- Ca2SiI6 (R-3): r2SCAN+rVV10 total magnetic moment per atom 0.0 μB/atom
- Cs2ZrAs2O6 (P-3m1): r²SCAN εs 14
- Ba2CdTeO6 (No. 225): r2SCAN+rVV10 calculated band gap Eg 1.9 eV [experiment: Ba2CdTeO6 (I4/m): band gap 3.3 eV (powder, diffuse reflectance)]
- titanium selenide (TiSe3) (No. 63), temperature: 600, doping: 21: r²SCAN two-signed Seebeck coefficient at 600 K 59 uV/K
- strontium aluminum silicide (SrAlSi2) (No. 164): r²SCAN enthalpy of formation -0.4 eV atom⁻¹
- Be3ZnPo4 (No. 160): r²SCAN theoretical density 7.17 g/cc, formation energy with respect to competing phases 19 meV/atom, crystal binding energy relative to isolated atoms 2.85 eV atom⁻¹
- MgTiN2 (P-6m2): HSE calculated band gap Eg 0.7 eV
- lanthanum gallium antimonide (LaGaSb2) (No. 20): anisotropic Eliashberg theory in PBEsol anisotropic Eliashberg Tc 0.0 K
- ZrSnS3 (Pnma): r2SCAN+rVV10 DOS effective mass of electrons mde 2.83 m_0, smallest principal value of the conduction-band effective mass tensor 0.31 m_0, effective electron mass mn* in the direction of largest mass 11.4 m_0, splitting between the lowest and next conduction bands at the conduction band minimum 0.08 eV, density of states effective mass of holes mdh 1.25 m_0, smallest principal effective mass of holes 0.60 m_0
- Nd3N2Se (No. 164): a learned potential, Reuss's bound at 300 K, on a structure that the potential relaxed and DFT didn't Reuss-averaged bulk modulus BR at room temperature (ML potential) 116.7 GPa
- L21 Co2MnAl: r²SCAN V/N 11 Å^3/atom
- rocksalt ZrC (No. 225): r2SCAN, at 300 K with vibrations r2SCAN volume at room temperature including vibrational effects 13.18 Å^3/atom [experiment: volume 12.98 Å³/atom (298 K, diffraction)]
- NbNS (No. 59): HSE calculated smallest direct gap 1.06 eV
- fluorite ThO2: HSE calculated band gap Eg 6.1 eV [experiment: band gap 5.4 eV (fluorite (cubic), single crystal, spectroscopic ellipsometry)]
- NiAs-type CoSb (No. 194): GGA-PBEsol total magnetic moment per atom 0.0 μB/atom
- CsTa3Te3 (P21/m): r2SCAN+rVV10, from the Fermi surface ⟨ωp⟩ 2.11 eV
- LaSiI (R-3m): r2SCAN+rVV10 V/N 31 Å^3/atom
- Sr-Cd-Sn compound SrCdSn2 (No. 129): a learned potential, on a structure that the potential relaxed and DFT didn't mean atomic volume of the structure optimised with a machine-learned potential and not with DFT 27.66 Å^3/atom, E_f (MLIP energy and geometry, not DFT-relaxed) -0.361 eV atom⁻¹, ML-potential decomposition energy (negative if stable, structure relaxed by the potential and not by DFT) 95 meV/atom
- La-Ni compound LaNi2 (No. 65): r²SCAN theoretical density 7.45 g/cc, crystal binding energy relative to isolated atoms 4.67 eV atom⁻¹, density of states at the Fermi energy 0.729 per eV per atom
- magnesium beryllium phosphide (Mg2BeP2) (No. 156): HSE calculated band gap Eg 1.4 eV
- lead hafnium oxide (PbHfO3) (No. 46): HSE calculated band gap Eg 3.9 eV [experiment: PbHfO3 (perovskite, Pbam): band gap 3.4 eV (optical measurement)]
- KNbB2O6 (No. 31): r²SCAN theoretical density 3.06 g/cc, formation energy with respect to competing phases 10 meV/atom, crystal binding energy relative to isolated atoms 6.37 eV atom⁻¹
- Cu3Au-type Pt3Sn: r²SCAN theoretical density 17.92 g/cc, formation energy with respect to competing phases -48 meV/atom, crystal binding energy relative to isolated atoms 5.47 eV atom⁻¹, density of states at the Fermi energy 0.30 per eV per atom
- yttrium hafnium tantalum oxide (YHfTaO6) (No. 7): HSE calculated smallest direct gap 4.99 eV, calculated SOC-corrected band gap 4.96 eV, theoretical density 8.35 g/cc, formation energy with respect to competing phases 62 meV/atom